Calculated properties

HSE06 predicts that B2 AlRu (space group No. 221) (under +1.5% shear between [001] and [110]) has a calculated band gap of 0.00 eV. In experiments on unstrained AlRu (Pm-3m), the band gap is 0 eV (metallic, no gap).
MS1 predicts that ordered In0.6Al0.4As (space group No. 166) has a mean density of states in a window of roughly ±0.2 eV centred on E_F of 0.502 states/eV per atom.
PBEsol gives RuFeCe2Si2 (space group No. 115) a spin polarization near the Fermi level of 32.41 % and a maximum spin magnetic moment on a single atom of 0.196 Bohr magnetons.
N12 gives ZnInPSe (space group R3m) a K_0 of 65 GPa.
HSE06 gives L12 Pd3Fe (-2.4% strain along the [110] axis, no transverse cell relaxation) a calculated band gap of 0.00 eV. Measurements on unstrained Pd3Fe (Pm-3m) find a band gap of 0 eV (a metal, no gap).
r2SCAN gives Ba4Mg3Li (space group P4/mmm) a C33 of 22.93 GPa, a C44 of 13.93 GPa and a Poisson's ratio from the Hill-averaged bulk and shear moduli of 0.239.
HSE06 gives Ga2Al4Sb5P (space group P3m1) a calculated direct gap E_g,dir of 0.628 eV and a median of the optical transition energies of 4.213 eV.
SevenNet-0 (machine-learned potential) predicts that PbGaNb6 (space group No. 200) has a wavenumber of the lowest-lying optical phonon at the Brillouin zone centre (negative if imaginary) of 92.27 cm⁻¹.
r2SCAN predicts that In4SiS3 (space group No. 69) has a mean density of states in a window of roughly ±0.4 eV centred on E_F of 0.235 states/eV per atom.
HSE06 gives In2ZnGeO6 (space group No. 146) a calculated band gap of 3.25 eV.
r2SCAN predicts that Sc4Pb2BaO9 (space group No. 166) has a CBM effective mass of 0.37 m₀.
HSE06+BSE predicts that SnMg4SiO8 (space group No. 156) (+2% strain along the [1-100] axis, no transverse cell relaxation) has a binding energy of the first direct exciton of 0.750 eV and a refractive index at λ = 589 nm from the Bethe–Salpeter equation of 1.856.
HSE06+D3 gives C2H6Hg2O6S2 (space group C2/c) (at 6 GPa) a calculated band gap of 4.22 eV.
PET-OMat-S (machine-learned potential) gives Mg3Pt2Cd2 (space group R-3m) (on the lattice of Mg3Pt2In2) a C44 of 19.05 GPa, a Poisson's ratio from the Hill-averaged bulk and shear moduli of 0.414, a polycrystalline longitudinal elastic wave velocity v_l of 3.427 km s⁻¹, a polycrystalline shear wave velocity of 1.315 km s⁻¹ and a Debye characteristic temperature from elastic data of 164.6 K.
HSE06 predicts that ilmenite-type VCuO3 (space group No. 148) has a calculated direct gap E_g,dir of 1.463 eV.
r2SCAN gives Au3PdLiC6N6 (space group No. 149) a calculated band gap of 0.00 eV.
M08-SO gives MgSr2Se3 (space group No. 71) a calculated direct gap E_g,dir of 4.742 eV.
PBEsol gives Ta3Cr5 (space group P4/mmm) a formation energy from the elements of 0.01 eV atom⁻¹.
PET-OMAD-S (machine-learned potential) gives MgS (space group No. 186) (initially P63mc) an atomic volume of 22.5 A^3/atom. When MgS (Fm-3m) is measured, the volume is 17.61 Å³/atom (diffraction).
rVV10 predicts that C8H10N2O6 (space group No. 1) has a formation energy from the elements of -0.55 eV atom⁻¹.
r2SCAN gives LaNi2TaO6 (space group R3) a Debye characteristic temperature from elastic data of 415.8 K.
LDA predicts that Fe4B3 (space group No. 15) (under +1.5% shear between [001] and [010]) has a net spin moment of 0.95 Bohr magnetons per atom.
MS-PBEl gives AuTa4C2Sb (space group No. 187) a mean density of states in a window of roughly ±0.2 eV centred on E_F of 0.288 states/eV per atom.
QSGW predicts that Li2O (space group No. 136) has a calculated direct gap E_g,dir of 7.634 eV.
PET-OMat-S (machine-learned potential) gives Sb2GaP3 (space group No. 71) a modulus of rigidity (Hill average) of 40.41 GPa, a Hill Young's modulus E_H of 103.4 GPa, a Poisson's ratio from the Hill-averaged bulk and shear moduli of 0.280, a polycrystalline longitudinal elastic wave velocity v_l of 4.912 km s⁻¹, a polycrystalline shear wave velocity of 2.717 km s⁻¹ and a Debye characteristic temperature from elastic data of 329.1 K.
PBEsol predicts that Fe3PtPdNi7 (space group Pmmm) has an atomic volume of 11.5 A^3/atom.
HSE06 predicts that Cu5Ru3Ti8 (space group No. 99) has a formation energy from the elements of -0.18 eV atom⁻¹.
SevenNet-l3i5 (machine-learned potential) gives Zr2OF5 (space group I4/mmm) (remark: without LO-TO splitting) a highest-frequency Γ mode without LO–TO splitting of 690 cm⁻¹.
HSE06+D3 gives SiH3Cl (space group No. 36) a CBM effective mass of 0.71 m₀.
GW (G0W0@r²SCAN) gives coesite (SiO2) a calculated direct gap E_g,dir of 9.145 eV. When SiO2 (P42/mnm) is measured, the optical gap is 8.75 eV (single crystal, 290 K, optical absorption threshold).
HSE12 predicts that Mo3Se2Te4 (space group P-6m2) has a calculated band gap of 0.77 eV.
rMS-RPBEl predicts that HfCrN (space group P4/nmm) (-1% uniaxial strain along [001]) has an atomic volume of 11.7 A^3/atom.